Calculated properties

Within r²SCAN, MgNiN (P42/mmc) is found to have a largest atomic moment of 0.77 μB, a magnetisation of 0.32 T, a size of the spin polarisation at Fermi level of 83 % and a lead of parallel spins over the best other order of 26 meV per magnetic atom. Zr3V2Sn3N (P63/mcm) was studied in r²SCAN, where its largest atomic moment equals 1.98 μB, its magnetisation equals 0.00 T, its size of the spin polarisation at Fermi level equals 0.00 % and its lead of parallel spins over the best other order equals -195 meV per magnetic atom. the nickel arsenide Ni$_{3}$As (Cmcm) was studied in r²SCAN (remark: the magnetic order is undecided), where its largest atomic moment equals 0.18 μB, its magnetisation equals 0.06 T, its size of the spin polarisation at Fermi level equals 8 % and its lead of parallel spins over the best other order equals 1 meV per magnetic atom. Mo$_{16}$RuZn$_{5}$Li$_{2}$O$_{56}$ (P1) was studied in r²SCAN (remark: the magnetic order is undecided), where its largest atomic moment equals 1.98 μB, its magnetisation equals 0.03 T and its lead of parallel spins over the best other order equals 0.0 meV per magnetic atom. Within r²SCAN, the gadolinium nickel aluminum oxide Gd$_{3}$NiAlO$_{7}$ (P6$_{3}$) (remark: the magnetic order is undecided) is found to have a largest atomic moment of 6.87 μB, a magnetisation of 0.00 T and a lead of parallel spins over the best other order of -2 meV per magnetic atom. intermetallic Ni$_{3}$Rh$_{2}$ (Immm) was studied in r²SCAN, where its largest atomic moment equals 0.97 μB, its magnetisation equals 0.86 T, its size of the spin polarisation at Fermi level equals 62 % and its lead of parallel spins over the best other order equals 52 meV per magnetic atom. Within r²SCAN, L10 NiPt (P4/mmm) is found to have a largest atomic moment of 0.98 μB, a magnetisation of 0.57 T, a size of the spin polarisation at Fermi level of 61 % and a lead of parallel spins over the best other order of 36 meV per magnetic atom. Experiment gives Ni0.5Pt0.5 (alloy, Fm-3m) an ordered moment of 0.28 μB (for Ni, magnetic diffuse neutron scattering) and a saturation moment per atom of 0.22 μB (average moment per atom). the indium tungsten oxide InWO$_{3}$ (Fd$\bar{3}$m) was studied in r²SCAN, where its largest atomic moment equals 0.38 μB, its magnetisation equals 0.13 T, its size of the spin polarisation at Fermi level equals 86 % and its lead of parallel spins over the best other order equals 6.8 meV per magnetic atom.